DFT results

Crystal	Symmetry	System	Functional	Remark	Result	observed
Ge3Si5	Amm2	biaxial ε∥ = +4.5%, (001) plane	DFT (LDA)	-	strain-induced change in total energy 38.49 meV atom⁻¹; ⟨σ∥⟩ (tension positive) 6.316 GPa	-
MoCo2B4	Immm	-1.5% biaxial strain in the (010) plane	vdW-DF-cx	-	mean density of states in a window of roughly ±0.2 eV centred on EF 0.263 states/eV per atom; strain-induced change in total energy 7.492 meV atom⁻¹; ⟨σ∥⟩ (tension positive) -10.18 GPa	-
CuAgInSn	P3m1	biaxial ε∥ = +2%, (10-10) plane	DFT-r2SCAN	-	calculated band-gap energy 0.00 eV	-
BVO4	Cmmm	at 15 GPa	DFT-PBE	-	mean density of states in a window of roughly ±0.2 eV centred on EF 0.135 states/eV per atom	-
hafnium(IV) telluride (HfTe2)	-	two-dimensional crystal	PW91	-	work function 4.79 eV	-
Si2CGe	P3m1	-	DFT (LDA)	-	mean density of states in a window of roughly ±0.2 eV centred on EF 0.200 states/eV per atom	-
Hg4S3Se	P3m1	-	DFT-PBEsol	-	formation energy -0.20 eV per atom	-
rock-salt stannous telluride	-	biaxial ε∥ = +1.5%, (001) plane	SevenNet-0 (machine-learned potential)	-	strain-induced change in total energy 5.348 meV atom⁻¹; ⟨σ∥⟩ (tension positive) 1.656 GPa	-
cubic BaZrO3	Pm-3m	+2.25% shear strain between [001] and [110]	LAK	doubtful	directionally averaged hole effective mass (harmonic mean) 1.319 m0	-
NaHgP	P4/nmm	-	MACE-MPA-0 (machine-learned potential)	-	lowest zone-center optical phonon frequency (negative if imaginary) 14.40 cm⁻¹	-
MnFeAl2	P4/mmm	-	DFT-PBEsol	-	cell volume per atom 12.1 A^3/atom	-
delta′-NbN	P63/mmc	-	DFT-PBE	-	cell volume per atom 10.8 A^3/atom	volume 10.55 Å³/atom (diffraction)